At the r2SCAN+U level, cubic CsMnF3 (Pm-3m) shows a volume of 16.3 Å³/atom.
According to PBEsol with Hubbard-I f levels, SmCuP2 (samarium copper phosphide) (I4/mmm) has a calculated E_g in the Hubbard-I limit (zero or 4f-level-limited) of 0.0 eV.
According to r2SCAN+U fit to orders, cobalt trifluoride (CoF3) (Cmmm) has a spin-wave bandwidth (total-energy mapping method) of 114 meV, a Curie-Weiss temperature from energy mapping of -1000 K, a spin-wave speed c from a spin model fitted to the energies of magnetic orderings of 38.2 km/s and a mean-field Néel temperature T_N from energy mapping of 888 K.
According to r2SCANh, Ba2HfS4 (barium hafnium sulfide) (I4/mmm) has a magnetic moment per atom of 0.00 μ_B/atom.
At the DFT-PBE level, Cs4Cu3F8 (cesium copper fluoride) (Immm) shows a volume of 24.1 Å³/atom.
According to DFT-PBE, CsGdZnSe3 (Cmcm) has a volume of 31.8 Å³/atom. When it is measured, the volume is 30.14 Å³/atom (153 K, diffraction).
At the DFT-PBE level, TiBH (P63/mmc) shows a volume of 7.9 Å³/atom.
According to hybrid DFT (HSE06), CsCa(OH)3 (P1) has a calculated energy gap of 6.13 eV.
At the DFT-PBE level, intermetallic Li5Sn2 (R-3m) shows a calculated energy gap of 0.00 eV.
At the DFT (r2SCAN) level, BaSr2O2(O2) (Immm) shows a volume of 17.6 Å³/atom.
At the r2SCAN+U level, MnVO3 (manganese vanadium oxide) (Pna21) shows a highest magnetic moment on any atom of 4.14 Bohr magnetons, a saturation magnetization of 0.00 T and an energetic preference for ferromagnetism over the lowest-lying alternative ordering of -10 meV per magnetic atom.
At the DFT-PBEsol level, TiMnH4 (titanium manganese hydride) (P4/mmm) shows a magnetic moment per atom of 0.00 μ_B/atom.
According to DFT-PBE, Ba2YInS5 (Cmc21) has a volume of 27.4 Å³/atom.
According to DFT-PBEsol, Zr8H9 (zirconium hydride) (R32) has a volume of 11.7 Å³/atom.
At the DFT (r2SCAN) level, sodium thallide (NaTl) (P63/mmc) shows a volumetric mass density of 6.38 g/cm³, a formation energy with respect to competing phases of 47 meV atom⁻¹, an atomisation energy per atom of 1.70 eV per atom and a density of states at the Fermi level of 0.17 per eV per atom.
According to r2SCAN+U, Mg3FeO4 (magnesium iron oxide) (C2/m) has a highest magnetic moment on any atom of 3.41 Bohr magnetons, a saturation magnetization of 0.00 T and an energetic preference for ferromagnetism over the lowest-lying alternative ordering of -10 meV per magnetic atom.